Simulation summary

Compound; Symmetry; System; Functional; Volume [Å³ per atom]; experiment
Al8P4As3Sb; P3m1; -2.25% uniaxial strain along [11-20]; DFT-r2SCAN; 22.1; -
InSbTe2Se; P21/m; -; PET-OMat-S+D3(BJ) (machine-learned potential); 31.9; -
Rb2SrCd2S4; C2/m; -1% biaxial strain in the (001) plane; PET-OMAD-S (machine-learned potential); 27.5; -
Ga4BSb5; Imm2, #44; -; PET-OMAD-S (machine-learned potential); 26.0; -
Li2MgZn; Fm-3m, #225; -; HSE12s; 17.3; -
MgLa2GeO6; C2/m, #12; -; DFT-r2SCAN; 11.7; -
chalcopyrite zinc tin antimonide; -; -; DFT-r2SCAN; 31.6; -
LaPd4Al3; R-3m, #166; -; DFT-HSE06; 17.7; -
Cd4SSe3; R3m, #160; +2% (0001) biaxial strain; Stillinger-Weber (force field); 27.7; -
Rb3ClBr2; P-3m1, #164; under an applied pressure of 0.5 GPa; MS2; 38.7; -
Be3Zn3S5Se; P3m1, #156; +2% (0001) biaxial strain; PET-MAD-S 1.6 (machine-learned potential); 18.0; -
TaPt2; Immm, #71; -; DFT-r2SCAN; 15.8; TaPt2 (Cmcm): volume = 15.90 Å³/atom (diffraction)
HfTi3N4; Pmmm; -; optPBE-vdW; 10.3; -
RaN2; C2/c, #15; -; r2SCAN-L; 20.1; -
CoPt3Si8; Pm-3m; -; vdW-DF2; 16.9; -
SrCaBiI; R3m, #160; -; DFT-r2SCAN; 38.7; -
Ti8Mo2NiPd; I4/mmm; -; DFT-r2SCAN; 15.7; -
beta-lithium antimonide; -; +1% (001) biaxial strain; SevenNet-0 (machine-learned potential); 17.6; unstrained Li3Sb (Fm-3m): volume = 17.75 Å³/atom (diffraction)
Ni2AuGa; P4/mmm, #123; -; SevenNet-0 (machine-learned potential); 13.4; -
In2TeSeH2; P-6m2, #187; -; DFT-r2SCAN; 18.2; -
KLiMg3O4; Cm, #8; -; BEEF-vdW; 12.9; -
La5Ag; P4/mmm, #123; +3% (110) biaxial strain; PET-OMat-S (machine-learned potential); 35.0; -
Ca2AsPS6; R3, #146; -0.5% (0001) biaxial strain; vdW-DF3-opt2; 23.8; -
In2GaBi3; I-4m2, #119; -; PET-OMat-S (machine-learned potential); 38.2; -
aluminum niobate; F-43m, #216; -; DFT-r2SCAN; 23.6; -
Sn3Ge4C; P3m1, #156; under an applied pressure of 1.5 GPa; DFT-r2SCAN; 23.5; -
GaAl5As5Sb; P3m1, #156; -; GFN1-xTB (tight binding); 22.7; -
LaPt3Ga4; P4/mmm, #123; -; N12; 18.6; -
La2PtSe; P4/mmm, #123; -; DFT-r2SCAN; 28.3; -
La2NiInC; P4/mmm, #123; -; HISS; 22.6; -
Mg2ZnCdTe4; Pm, #6; -; DFT-PBEsol; 32.1; -
VPd2Au; P4/mmm; -0.75% uniaxial strain along [100]; TM; 14.8; -